Task: estimate the DFT-PBEsol result for trigonal AlIn₂As₃ (P3m1, no. 156).
Answer: formation energy -0.25 eV atom⁻¹

Task: estimate the WC+SOC result for B2 AlRu (Pm-3m, no. 221).
Answer: near-Fermi-level density of states (DOS, window half-width ≈ 0.2 eV) 0.795 states/eV per atom and mean Fermi velocity ⟨vF⟩ 5.438 10⁵ m/s

Q: What does HSE06@PBE give for cubic Pb₃CdCs₄Br₁₂ (Im-3m, no. 229) ((001) biaxial strain, ε = -1.2%)?
A: The calculated energy band gap is 2.11 eV.

Q: What does DFT-PBE give for cubic TaFeCaPbO₆ (F-43m, no. 216) (under 12 GPa)?
A: The near-Fermi-level density of states (DOS, window half-width ≈ 0.2 eV) is 0.385 states/eV per atom and the near-EF spin polarization is -100 %.

Q: What does DFT-PBEsol give for Sr6GaN5 (P63/mcm) (+3% biaxial strain in the (0001) plane, other dimensions held)?
A: The mh* (harmonic average over directions) is 2.480 m₀, the E(ε) − E(0) is 18.32 meV atom⁻¹ and the average of the two in-plane principal stresses (tension taken as positive) is 4.588 GPa.

Q: What does PET-OMat-S (machine-learned potential) give for FeCu (P4/mmm)?
A: The formation energy is 0.09 eV atom⁻¹.
Experimentally, FeCu (alloy, Fm-3m) has a formation enthalpy of 25.99 kJ/mol, or 0.1347 eV/atom (DSC heat of decomposition into Fe and Cu).

Q: What does SevenNet-l3i5 (machine-learned potential) give for rhombohedral Cu₂CoPt (R3m, no. 160) (remark: without LO-TO splitting)?
A: The highest phonon wavenumber at q = 0 (without LO–TO splitting) is 289 1/cm.

Task: estimate the DFT (r2SCAN) result for monoclinic Si₈C₅Ge₃ (Cm, no. 8) (+1.2% [001] uniaxial strain).
Answer: a-axis length 22.87 Å, length of lattice vector b 3.310 Å, unit cell dimension c 6.024 Å, D_calc 3.787 g/cm³, mean nearest-neighbour distance 1.990 Å and minimum first-shell coordination distance d_min of Ge 2.253 Å